First-principles data

According to r²SCAN, tetragonal Sc₃Ru₂Ga (space group P4/mmm) (under biaxial strain of +2% in the (001) plane) has a strain perpendicular to the (001) plane of -1.941 %.
At the HSE level, rhombohedral Cu₃AuSn₆ (space group R3̄m) (constrained to the Pd₃AuSn₆ lattice) shows an electronic density of states near the Fermi level (within about 0.2 eV) of 0.383 states/eV per atom.
At the BLYP level, tetragonal IrRhGe₄ (space group P4/mmm) shows an electronic density of states near the Fermi level (within about 0.2 eV) of 0.449 states/eV per atom.
According to vdW-DF-cx, antifluorite dimagnesium carbide (+1% strain applied along the [111] axis) has a V/N of 14.0 Å3/atom.
According to GGA-PBEsol, Nb6Mg3Ag (space group Amm2) has a calculated band gap Eg of 0.00 eV.
According to SCAN0, monoclinic C₁₀H₈N₆ (space group P2₁/c) ([100]–[010] shear strain: +3.38%) has a calculated direct band gap of 5.202 eV.
According to r²SCAN, orthorhombic Ca₃ScNSb₂ (space group Immm) has a V/N of 24.4 Å3/atom.
According to optB88-vdW, La2PdAs2 (space group P63/mmc) (+3% biaxial strain in the (0001) plane, other dimensions held) has a calculated band gap Eg of 0.00 eV.
According to r²SCAN, rhombohedral BaCrF₆ (space group R3̄m) (ferromagnetic order) has a magnetic moment of 0.25 μB/atom.
At the r²SCAN level, monoclinic ZrTaW₂C₄ (space group C2/m) shows a V/N of 11.2 Å3/atom.
At the r²SCAN level, Ba2BiTaO6 (space group C2/m) (-3% uniaxial strain along [010]) shows a calculated band gap Eg of 2.63 eV. When Ba2BiTaO6 (R-3) is measured, the band gap is 3.2 eV (film, 40 nm, optical absorption).
At the r²SCAN+D3(BJ) level, hexagonal V₄ZnAlC₂ (space group P6̄m2) shows a calculated band gap Eg of 0.00 eV.
At the rev-vdW-DF2 level, HfNb2Si3Ge3 (space group C2) (remark: doubtful: it includes the strain energy of another functional's geometry) shows a heat of formation of -0.45 eV per atom.
At the PET-OMAD-S (machine-learned potential) level, Hf4ZrRh (space group P4/mmm) (+1% uniaxial strain along [001]) shows a V/N of 20.1 Å3/atom.
At the r²SCAN+D3(BJ) level, triclinic C₆H₁₆O₁₄ (space group P1̄) (under biaxial strain of -1.5% in the (001) plane) shows an electron band mass of 0.67 m0.
At the HSE level, tetragonal TaPd (space group P4/mmm) shows a lowest q = 0 optical phonon frequency ν_opt (minus sign if imaginary) of 124.4 cm⁻¹.
At the rVV10 level, orthorhombic C₂N₂Te (space group Cmce) (at 4.5 GPa) shows an electron band mass of 0.77 m0.
According to PET-OMAD-S+D3(BJ) (machine-learned potential), chalcopyrite silver indium telluride has an isotropic shear modulus μ (Hill approximation) of 14.68 GPa, a modulus of elasticity (Hill average) of 40.08 GPa, a C11 of 61.60 GPa, a C12 of 44.21 GPa, a C13 of 43.30 GPa and a C33 of 59.82 GPa.
According to HISS, monoclinic ScBi₃Ru₂O₉ (space group C2/m) has a maximum site-projected spin moment of 0.712 Bohr magnetons.
At the WC level, hexagonal ordered Zr₂Zn₀.₅Cd₀.₅C (space group P6̄m2) shows an electronic density of states near the Fermi level (within about 0.2 eV) of 0.745 states/eV per atom.
According to HSE, orthorhombic sodium tantalate (space group Pnma) (at 3 GPa) has an electron band mass of 1.34 m0.
At the r²SCAN level, tetragonal AgPtAu₆ (space group I4/mmm) (constrained to the MgPtAu₆ lattice) shows a C33 of 180.9 GPa, a C44 of 29.43 GPa, a Poisson's ratio (Hill) of 0.433, an isotropic aggregate VP of 3.303 km/s, a polycrystalline shear wave velocity of 1.134 km/s and a θD from the mean sound velocity of 149.0 K.
At the TASK level, hexagonal boron triiodide (space group P6₃/m) (at 6 GPa) shows an electron band mass of 0.93 m0.
According to r²SCAN+D3(BJ), triclinic C₄H₄GaI₃N₂ (space group P1̄) (under biaxial strain of -2.4% in the (010) plane) has a unit-cell parameter a of 7.017 Å, a lattice parameter b of 9.420 Å, a unit cell dimension c of 9.220 Å, a crystal density of 3.353 g/cm^3, an average nearest-neighbor distance ⟨dNN⟩ of 1.494 Å and a shortest C–X distance (X in the first shell) of 1.081 Å. Experiment gives C4H4GaI3N2 (P-1) a = 7.149, b = 9.399, c = 9.517 Å (single crystal, 123 K, single-crystal X-ray diffraction, on the paper's own axes).
At the GGA-PBEsol level, hexagonal Pd₂BiTe (space group P6̄m2) shows an electronic density of states near the Fermi level (within about 0.2 eV) of 0.512 states/eV per atom and an avg. Fermi velocity vF of 5.968 10⁵ m/s.
At the HSE level, W2MoSi2 (space group P4/mbm) (remark: doubtful) shows an electronic density of states near the Fermi level (within about 0.2 eV) of 0.371 states/eV per atom.
According to mBEEF, hexagonal PuNi₅ (space group P6/mmm) has a magnetic moment of 0.96 μB/atom.
According to MGGAC, rhombohedral LaAlO3 (space group R-3c) has a calculated direct band gap of 4.757 eV. Experimentally, LaAlO3 (R-3c) has a band gap of 5.6 eV (perovskite).
According to PBEsol+SOC, cubic Np₃Tl (space group Pm3̄m) has a calculated band gap Eg of 0.00 eV.
At the GGA-PBEsol level, tetragonal europium hydride chloride (space group P4/nmm) (-0.5% strain applied along the [110] axis) shows a maximum site-projected spin moment of 6.634 Bohr magnetons, a strain energy of 0.138 meV per atom and a stress along the uniaxial loading direction (positive for tension) of -0.408 GPa.
At the HSE06+D3 level, SnTeS4 (space group P1) shows a crystal density of 4.157 g/cm^3, an average nearest-neighbor distance ⟨dNN⟩ of 2.473 Å, a unit-cell parameter a of 8.317 Å, a lattice parameter b of 8.435 Å and a unit cell dimension c of 9.946 Å.
At the r²SCAN+D3(BJ) level, hexagonal HfZr₅N₆ (space group P6̄2m) (constrained to the HfZr₅O₆ lattice) shows an electronic density of states near the Fermi level (within about 0.4 eV) of 0.438 states/eV per atom.